Simulation summary

Formula, Symmetry, System, Method, Volume per atom [Å³ per atom], measured
ScGaN2, R-3m, +1% biaxial strain in the (10-10) plane, PET-OMat-S (machine-learned potential), 10.8, -
perovskite SrFeO₃, -, NM calculation, PBEsol, 10.6, -
GaSb, Fm-3m, -, rev-vdW-DF2, 24.0, -
cubic CaVO₃, -, at 3 gigapascals, LDA, 10.2, -
S1 Se1 Te2 W2, "P3m1, #156", -, rev-vdW-DF2, 22.1, -
Pb2ZrTiO6, Pmm2, -, PBEsol, 13.6, -
calcium bismuth tantalum oxide Ca₂BiTaO₆, "Pmm2, #25", -, r²SCAN, 16.4, -
Mg14SnSb, Amm2, -0.8% biaxial strain in the (001) plane, PET-OMat-S (machine-learned potential), 22.9, -
chromium molybdenum oxide CrMoO₆, "P4/mmm, #123", -, MACE-MPA-0 (machine-learned potential), 13.7, -
Cd3Zn5S8, P3m1, +2% uniaxial strain along [1-100], Stillinger-Weber (force field), 21.7, -
fcc Pt, -, at 3 gigapascals, r²SCAN, 15.2, Pt (Fm-3m) at ambient pressure: volume = 15.08 Å³/atom (diffraction)
cadmium cobalt oxide CdCo₅O₆, "P3m1, #156", at 8 gigapascals, PBE, 11.7, -
tantalum vanadium nitride TaVN₂, "P3m1, #156", -, PET-OMat-S (machine-learned potential), 11.5, -
Rh₃Co₇ intermetallic, "P3m1, #156", "(0001) biaxial strain, ε = +2%", PET-OMat-S (machine-learned potential), 12.3, -
Cu3NbSe3S, R3m, -1% biaxial strain in the (11-20) plane, PBE, 22.6, -
Mg2Sb, I4/mmm, -, vdW-DF2, 25.7, -